* α-AlF3 (space group R-3c): DFT (PBE) atomic volume 11.6 A^3/atom; vs experimental value: volume 10.92 Å³/atom (diffraction)
* Sr2HfSnO6 (space group Fm-3m): DFT (PBEsol) atomic volume 13.6 A^3/atom
* NbV3S8 (space group C2/m): DFT (PBEsol) atomic volume 16.4 A^3/atom
* ZrPtS4 (space group P2/m), under biaxial strain of +1.5% in the (100) plane: DFT (r2SCAN) harmonic mean of the directional hole effective masses 0.693 mₑ
* Al2O3 (alumina) (space group R-3), under biaxial strain of -4.5% in the (0001) plane: DFT (PBEsol) mean high-frequency relative permittivity 3.122, n_avg (long-wavelength limit, mean over directions) 1.767, birefringence n∥ − n⊥ relative to the optic axis -0.007; vs experimental value: unstrained Al2O3 (phase not stated): electronic permittivity 3.1 (from n squared); unstrained Al2O3 (sapphire, R-3c): refractive index 1.755 (single crystal, at 1010 nm, slightly birefringent), size of the birefringence 0.008 (single crystal, at 1053 nm)
* Au5Al (space group R32): PET-OMat-S (machine-learned potential) (remark: without LO-TO splitting) highest-frequency Γ mode without LO–TO splitting 144 cm^-1
* Hf3TiSe8 (space group Cmmm): DFT (PBEsol) formation energy per atom -0.91 eV/atom
* NaI (sodium iodide) (space group Fm-3m), external pressure of 2 GPa: DFT (r2SCAN) atomic volume 30.5 A^3/atom; vs experimental value: NaI (Fm-3m) at ambient pressure: volume 33.90 Å³/atom (diffraction)